Computed values

1. Nb2O8TiV in Cmmm: DFT-PBEsol average volume per atom 10.9 Å³/atom
2. Cu2Te3Ti in P21/m: rVV10 heat of formation -0.34 eV atom⁻¹
3. Br6CdCs2Pd in I4/mmm: DFT-HSE06 theoretical minimum vertical band gap 2.405 eV, median energy of optical excitations 8.009 eV
4. Cl2H5N in Imm2, shear strain of +1.8% between the [010] and [001] directions: PET-OMat-S+D3(BJ) (machine-learned potential) strain-induced change in total energy 0.030 meV per atom, shear stress τ 0.036 GPa
5. Al7Mn2 in C2/m: PET-OMat-S (machine-learned potential) bulk modulus B_0 110 GPa
6. cubic perovskite BaNbO3 in Pm-3m: DFT (LDA) DOS within ~0.2 eV of E_F 0.250 states/eV per atom
7. Ag2PdO2 in Immm, -2% biaxial strain in the (010) plane: DFT-PBEsol average volume per atom 12.9 Å³/atom [experiment: unstrained Ag2PdO2 (Immm): volume 13.56 Å³/atom (diffraction)]
8. CdCl6CsIn in P312: DFT-r2SCAN C33 18.75 GPa, C44 6.51 GPa, ν_VRH 0.338, polycrystalline P-wave velocity 2.868 km/s, polycrystalline shear wave velocity 1.418 km/s, Debye temperature (elastic) 146.3 K
9. Rb4Mg2SnSi in Amm2: PET-OMat-S (machine-learned potential) bulk modulus B_0 12 GPa
10. CrB-type VB in Cmcm: DFT-r2SCAN longest V bond length in the first coordination shell 2.320 Å
11. As2Na2Th in P-3m1: DFT-r2SCAN conduction-band effective mass 0.63 m_e
12. CdZn2Te3 in P3m1: MACE-MPA-0 (machine-learned potential) average volume per atom 32.1 Å³/atom
13. Mg2NbO3 in P-3m1: DFT-PBEsol average volume per atom 9.6 Å³/atom
14. CaF6In in Fm-3m, (001) plane strained biaxially by -3%: MACE-MPA-0 (machine-learned potential) average volume per atom 20.9 Å³/atom
15. Au8Ba2Bi3Sb in Pm: WC (remark: doubtful: it includes the strain energy of another functional's geometry) heat of formation -0.30 eV atom⁻¹
16. layered perovskite Sr2MoO4 in I4/mmm, +2.4% shear strain between [110] and [001]: PBEsol+DMFT theoretical energy gap 0.00 eV [experiment: unstrained Sr2MoO4 (I4/mmm): band gap 0 eV (a metal, no gap)]
17. MoSeTe in Pm: r2SCAN+D3(BJ) minimum first-shell coordination distance d_min of Mo 2.521 Å, longest Mo bond length in the first coordination shell 2.880 Å
18. K2TeBr4I2 in C2/m, -2% biaxial strain in the (010) plane: HSEsol theoretical energy gap 2.42 eV
19. NaS2Sc in R-3m, -1.5% [11-20] uniaxial strain: optPBE-vdW strain-induced change in total energy 1.637 meV per atom, σ_uniaxial (tensile > 0) -1.602 GPa
20. Cd5Mg2S5Se2 in R3m: PET-OMAD-S (machine-learned potential) lowest optical phonon frequency at Γ (imaginary shown as negative) 37.69 cm-1
21. BeCdHgS4Zn in Cm: PET-OMAD-S (machine-learned potential) bulk modulus B_0 70 GPa
22. HfSSe5V2 in P3m1: DFT-r2SCAN theoretical energy gap 0.00 eV
23. Bi2CaTl2 in P63/mmc: DFT-PBEsol C33 41.60 GPa, C44 8.99 GPa, ν_VRH 0.354, polycrystalline P-wave velocity 2.292 km/s, polycrystalline shear wave velocity 1.089 km/s, Debye temperature (elastic) 111.0 K
24. GaInS3 in Cmc21: r2SCAN+D3(BJ) average volume per atom 22.2 Å³/atom